* Al6P3AsSb2 [P3m1]: DFT-r2SCAN computed VBM–CBM gap 0.5 eV
* monoclinic SnSe$_{2}$ [P2$_{1}$]: DFT (LDA) average volume per atom 30 Å^3/atom [experiment: SnSe2 (P-3m1): volume = 25.73 Å³/atom (diffraction)]
* orthorhombic Ru$_{2}$La$_{2}$SiGe [Imma]: r2SCAN+SOC average DOS within approximately ±0.4 eV of the Fermi level 0.663 states/eV per atom, energy of mixing ΔE$_{mix}$ (reference states: LaRuGe and LaRuSi, both in space group P4/nmm) -0.456 meV atom⁻¹
* monoclinic SnCu$_{2}$MgTeSe$_{3}$ [Cm]: DFT-r2SCAN (remark: doubtful: the gap is so narrow that the bands may be inverted) directionally averaged hole effective mass (harmonic mean) 0.177 m_0
* orthorhombic Cs$_{2}$P$_{2}$SO$_{5}$ [Imm2], -2% biaxial strain in the (001) plane: DFT-PBEsol (remark: without LO-TO splitting) ω$_{max}$(Γ) 1227 cm-1
* hexagonal CaKP [P$\bar{6}$2m]: DFT-r2SCAN m$_{e}$* 0.20 m_0
* tetragonal BiVNb$_{2}$ [P4/mmm]: HSEsol+SOC average volume per atom 18 Å^3/atom
* tetragonal Ga$_{2}$InSb$_{3}$ [I$\bar{4}$m2]: GW (G0W0@HSE06) computed smallest direct gap 0.722 eV
* Sn2GePb2 [R-3m]: MS2 average volume per atom 34 Å^3/atom
* monoclinic IrSiSe [P2$_{1}$/c]: B1WC computed smallest direct gap 1.991 eV
* rhombohedral Mg$_{5}$SSe$_{3}$Te [R3m]: DFT-r2SCAN ρ 3.198 g cm⁻³, mean NN distance 2.561 Å, unit-cell parameter a 4.232 Å, unit-cell parameter c 52.02 Å, ⟨d$_{NN}$⟩ (Mg site, 4-fold coordination) 2.598 Å
* cubic InY$_{3}$O [Pm$\bar{3}$m]: WC average volume per atom 21 Å^3/atom
* orthorhombic Pb$_{2}$Sb$_{2}$O$_{4}$BrCl [Amm2], +1.6% uniaxial strain along [001]: DFT-r2SCAN (remark: without LO-TO splitting) ω$_{max}$(Γ) 572 cm-1
* MgSiF6 [R-3]: DFT-HSE06 m$_{e}$* 0.56 m_0
* Al2BP2As [I-4m2], -2.4% biaxial strain in the (001) plane: DFT-r2SCAN average volume per atom 17 Å^3/atom
* tetragonal AlZn$_{3}$Ca [I4mm], at 2 GPa: DFT-r2SCAN unit-cell parameter a 4.191 Å, unit-cell parameter c 10.53 Å, ρ 4.727 g cm⁻³, mean NN distance 2.631 Å, average distance from the Zn site to its first coordination shell 2.511 Å
* tetragonal Al$_{3}$AgCo$_{2}$ [P4/mmm]: r2SCAN+rVV10 average volume per atom 13 Å^3/atom
* orthorhombic Ga$_{2}$In$_{2}$AsSb$_{3}$ [Pmm2]: DFT-r2SCAN lowest zone-centre optic mode frequency (negative when imaginary) 41.47 cm-1, lattice thermal conductivity (κ$_{xx}$ + κ$_{yy}$ + κ$_{zz}$)/3 at room temperature 11.79 W/(m K), direction-averaged lattice contribution to the thermal conductivity at room temperature with every element isotopically pure 11.89 W/(m K)
* tetragonal BeO [P4$_{2}$/mnm]: HSEsol computed smallest direct gap 8.979 eV [experiment: BeO (wurtzite, P63mc): band gap = 10.6 eV]
* tetragonal In$_{2}$ScYN$_{4}$ [P4mm], -1% biaxial strain in the (001) plane: SevenNet-l3i5+D3(BJ) (machine-learned potential) ΔE vs. the undeformed cell 2.640 meV atom⁻¹, mean in-plane normal stress in the tension-positive convention -3.349 GPa
* rhombohedral InHgPTe [R3m]: SCAN average DOS within approximately ±0.2 eV of the Fermi level 0.036 states/eV per atom
* tetragonal Ni$_{2}$AuTa [I4/mmm]: DFT-PBEsol (remark: without LO-TO splitting) ω$_{max}$(Γ) 222 cm-1
* monoclinic Rb$_{5}$Cs$_{3}$Te$_{4}$ [Pm]: DFT-r2SCAN directionally averaged hole effective mass (harmonic mean) 1.606 m_0, highest phonon frequency at q = 0 for the cell used in the calculation 95.25 cm-1, energy of mixing ΔE$_{mix}$ (reference states: Cs$_{2}$Te and Rb$_{2}$Te, both in space group Pnma) 12.50 meV atom⁻¹
* tetragonal CuAuV$_{2}$ [P4/mmm]: MACE-MPA-0 (machine-learned potential) modulus of rigidity (Hill average) 65.66 GPa, Young's modulus (Voigt–Reuss–Hill average) 172.9 GPa, elastic stiffness coefficient c$_{11}$ 274.2 GPa, elastic stiffness coefficient c$_{12}$ 88.23 GPa, elastic stiffness coefficient c$_{13}$ 121.9 GPa, elastic stiffness coefficient c$_{33}$ 205.2 GPa
* rhombohedral SnGeSi$_{6}$ [R3]: optB88-vdW (remark: doubtful: it includes the strain energy of another functional's geometry) E$_{form}$ 0.2 eV per atom
* cubic Y$_{4}$O [Pm$\bar{3}$m]: DFT-HSE06 average volume per atom 25 Å^3/atom
* Rb2Cd2F4BrCl [I4mm]: r2SCAN+D4 m$_{e}$* 0.44 m_0
* cubic GeF$_{4}$ [I$\bar{4}$3m], at 3 GPa: HSE06+BSE electron–hole binding energy of the lowest direct excitonic state 2.812 eV, E$_{X}$ (lowest bright state) 5.898 eV, refractive index n at 589 nm with electron-hole interaction 1.479
* tetragonal Al$_{3}$Ga$_{2}$N$_{5}$ [I4/mmm], at 2 GPa: LAK average volume per atom 9 Å^3/atom
* monoclinic Sn$_{2}$Se$_{5}$ [C2/m]: DFT-HSE06 average distance from the Se site to its first coordination shell 2.755 Å
* tetragonal TiSrO$_{3}$: DFT-HSE06 computed VBM–CBM gap 3.4 eV [experiment: band gap = 3.25 eV (perovskite, single crystal, 8 K, time-gated photoluminescence)]
* orthorhombic Hg$_{2}$AgBS$_{4}$ [Pmn2$_{1}$]: B3PW91 computed VBM–CBM gap 2.0 eV